MACE-MPA-0 (machine-learned potential) run on CuIrNi2Al4 (Pmm2) finished: E_f = -0.6 eV atom⁻¹
HSE06 run on Mn2OsSn (F-43m) finished: calculated Eg = 0.0 eV
PBEsol run on Sc3Cu4Si2 (P-62m) finished: E_f = -0.6 eV atom⁻¹
M05 run on Ca2Bi2O7 (C2/m), on the lattice of Ca2V2O7 finished: calculated Eg = 3.3 eV
PBEsol run on In5NAs3Sb (R3m) finished: c33 = 110.5 GPa, c44 = 20.69 GPa, ν_VRH = 0.336, estimated Vickers hardness (empirical correlation) = 3.169 GPa, speed of sound (longitudinal, polycrystalline) = 3.815 km/s, shear sound speed (polycrystalline) = 1.897 km/s
PBEsol run on MgBi2O4 (C2/m) finished: atomic volume = 15 Å3/atom
HISS run on Sn2Ge3C5Si2 (P1) finished: calculated Eg = 1.1 eV
r2SCAN run on BaSc2As2 (I4/mmm) finished: density of electronic states g(E) within roughly 0.2 eV on either side of the Fermi level = 0.949 states/eV per atom, ħω_p (directional average) = 2.819 eV, ab-plane unscreened plasma frequency = 2.709 eV, intraband plasma energy for polarisation parallel to the c axis = 3.026 eV, product of resistivity and electron mean free path, averaged over directions = 18.62 10⁻¹⁶ Ω m², basal-plane ρλ = 17.80 10⁻¹⁶ Ω m²
r2SCAN+D3(BJ) run on Bi3SbS4Br4 (P1) finished: Bi–neighbour distance averaged over the 5 closest atoms = 2.827 Å
r2SCAN run on SrMgC2O6 (R-3), -2% biaxial strain in the (0001) plane finished: out-of-plane strain normal to (0001) = 2.555 %
r2SCAN run on NbMoVCrC2 (P4mm) finished: lowest optical phonon frequency at Γ (imaginary shown as negative) = 166.2 1/cm
r2SCAN run on Mo4Sn3PbO16 (R3) finished: atomic volume = 16 Å3/atom
HSE06 run on Au2TiAl (Fm-3m), on the lattice of Zr2TiAl finished: lowest optical phonon frequency at Γ (imaginary shown as negative) = 39.06 1/cm
HSE06+D3(BJ) run on Ga4TeSeS2 (Cm), -1% biaxial strain in the (100) plane finished: lowest optical phonon frequency at Γ (imaginary shown as negative) = 59.94 1/cm
LDA run on SnSe (P3m1), +2.4% biaxial strain in the (0001) plane (remark: doubtful: it relaxed to a cell whose proportions differ from the given one's by over 8%) finished: calculated Eg = 0.0 eV; vs measured: unstrained SnSe (phase not stated): band gap 0.9 eV (indirect, bulk)
r2SCAN run on TiNi2Cu (I-4m2) (remark: doubtful: two programs disagree under PBEsol) finished: ρλ figure of merit for c-axis transport = 17.62 10⁻¹⁶ Ω m²
LDA run on PtAu3 (C2/m), +2.4% biaxial strain in the (001) plane finished: Fermi velocity averaged over the Fermi surface = 7.714 10⁵ m/s
HSE06 run on LaPt3P (P4mm) finished: atomic volume = 18 Å3/atom
TASK run on Pb2Bi2STe4 (R3m) finished: calculated minimum vertical band gap = 0.625 eV
PBEsol run on BaMgAuAg (R3m) finished: ΘD (elastic) = 184.1 K
r2SCANh run on cubic BP, -2.4% uniaxial strain along [001] finished: calculated minimum vertical band gap = 3.961 eV, energy relative to the unstrained structure = 7.372 meV per atom, stress along the uniaxial loading direction (positive for tension) = -8.277 GPa; vs measured: BP (F-43m): smallest direct gap 4.25 eV (film, photo- and electroreflectance)
r2SCAN run on BaSrMg2Zn4Ge4 (C2/m) finished: atomic volume = 21 Å3/atom
PBEsol+DMFT run on Co2HfSi2 (I4/mmm), -3% biaxial strain in the (100) plane finished: largest long-lived d-shell local moment in the paramagnetic state = 0.126 Bohr magnetons, maximum equal-time d-shell moment = 1.334 Bohr magnetons, ratio of the quasiparticle effective mass to the band mass = 1.247
PBEsol+U run on Cu3N (Pm-3m), +1.5% biaxial strain in the (001) plane finished: energy relative to the unstrained structure = 5.135 meV per atom, mean in-plane stress (negative in compression) = 4.129 GPa
r2SCAN run on Rb2SCl4IBr (I4mm) finished: atomic volume = 31 Å3/atom
PBEsol run on Rb2ZrI6 (Fm-3m) (remark: doubtful) finished: electron effective mass m* = 0.91 m_e
MACE-MPA-0 (machine-learned potential) run on MgPb2SnS4 (C2/m), at 3 GPa finished: lowest optical phonon frequency at Γ (imaginary shown as negative) = 47.96 1/cm
HSE12s+SOC run on Ti2Zr3WC3 (P3m1), on the lattice of Ti2Ta3WC3 finished: calculated Eg = 0.0 eV
PET-OMat-S (machine-learned potential) run on Hg4Se3Te (R3m), on the lattice of Cd4Se3Te (remark: without LO-TO splitting) finished: highest Γ-point phonon frequency = 167 1/cm
LDA run on baddeleyite-type TiO2 (P21/c), +4.5% shear strain between [100] and [010] finished: energy relative to the unstrained structure = 9.002 meV per atom, shear stress component = 6.884 GPa
PBEsol run on Mg3Ti2 (R-3m) finished: c33 = 135.3 GPa, c44 = 18.64 GPa, ν_VRH = 0.333, speed of sound (longitudinal, polycrystalline) = 5.666 km/s, shear sound speed (polycrystalline) = 2.836 km/s, ΘD (elastic) = 350.8 K
HSE06 run on BaVPO6 (P312), on the lattice of BaVAsO6 finished: calculated minimum vertical band gap = 2.696 eV